DFT results

WC gives TiZr2O6 in Immm (pressurized to 7.5 GPa) a calculated smallest direct gap of 1.976 eV.
WC gives c-zirconium(IV) nitride a calculated smallest direct gap of 0.779 eV. In experiments on it, the band gap is 1.6 eV (cubic Th3P4 type, direct; spectroscopy combined with theory, soft X-ray spectroscopy).
HSE06 gives gallium phosphide (in the InP lattice) a calculated smallest direct gap of 0.303 eV. Experimentally, unstrained GaP (zincblende, F-43m) has a smallest direct gap of 2.78 eV (300 K).
PBE+D4 predicts that ordered Mg0.25Zn0.75O in P3m1 (uniaxial strain ∥ [0001]: -3%, transverse dimensions constant) has a calculated smallest direct gap of 1.209 eV. Experimentally, Mg0.25Zn0.75O (alloy, P63mc) has a band gap of 3.83 eV (film, optical absorption).
LDA (VWN)+SOC predicts that anatase-type ZrO2 in I41/amd (+2% biaxial strain in the (001) plane, other dimensions held) has a calculated smallest direct gap of 3.869 eV. In experiments on unstrained ZrO2 (monoclinic, P21/c), the smallest direct gap is 5.3 eV (electron energy loss spectroscopy).
PBEsol predicts that AlB3N2P2 in Pmm2 has a calculated smallest direct gap of 1.235 eV.
HSE06 gives MgBe2Zn3Se6 in P31m a calculated smallest direct gap of 3.443 eV.
PBE0 predicts that C-type scandium oxide has a calculated smallest direct gap of 6.480 eV. Experiment gives Sc2O3 (Ia-3) a band gap of 6.0 eV (approximate).
HSE06@PBE gives β-silicon tetrabromide a calculated smallest direct gap of 5.449 eV.
PBEsol predicts that ScInO3 in R32 (at 8 GPa) has a calculated smallest direct gap of 3.253 eV.
PBE predicts that Na3BiO4 in Cmmm (-1.6% biaxial strain in the (001) plane) has a calculated smallest direct gap of 0.961 eV. In the lab, unstrained Na3BiO4 (monoclinic, P2/c) shows a band gap of 2.61 eV (powder).
vdW-DF-cx gives GeSiO4 in C2 (-2.4% biaxial strain in the (001) plane) a calculated smallest direct gap of 4.236 eV.
LDA gives ordered W0.25Mo0.75Te2 in Imm2 a calculated smallest direct gap of 0.934 eV.
PBE predicts that SnC2O6 in C222 has a calculated smallest direct gap of 2.145 eV.
HSE06 gives a freestanding sheet of ordered SiAs0.5P0.5 (+4% in-plane biaxial strain) a calculated smallest direct gap of 2.177 eV.
PBE gives BiSb3Zr4O14 in R-3m a calculated smallest direct gap of 2.118 eV.
PBE0 gives rutile titanium dioxide (+1% (001) biaxial strain) a calculated smallest direct gap of 4.093 eV. In experiments on unstrained TiO2 (rutile, P42/mnm), the smallest direct gap is 3.2 eV.
LAK predicts that cubic strontium titanate in Pm-3m (optimized from Pm-3m input geometry) has a calculated smallest direct gap of 2.786 eV. As measured, it has a smallest direct gap of 3.85 eV (spectroscopic ellipsometry at room temperature).
LDA gives ordered Si0.5Ge0.5 in P3m1 a calculated smallest direct gap of 0.178 eV.
PBEsol gives InBN2 in P3m1 (pressurized to 4 GPa) a calculated smallest direct gap of 0.796 eV.
GW (G₀W₀@PBE) predicts that CuAu-ordered Al0.5Ga0.5N has a calculated smallest direct gap of 4.068 eV.
GFN1-xTB (tight binding) gives NaAg3I4 in P-43m (-0.75% biaxial strain in the (001) plane) a calculated smallest direct gap of 2.877 eV.
HSE06@PBE predicts that ordered Hf0.25Zr0.75O2 in Pmm2 (+0.8% (100) biaxial strain) has a calculated smallest direct gap of 6.217 eV.
HSE06@PBE gives lithium ditungstate in P-1 (-2% (001) biaxial strain) a calculated smallest direct gap of 5.448 eV. Experimentally, unstrained Li2W2O7 (P-1) has a band gap of 4.03 eV (powder, UV-Vis diffuse reflectance).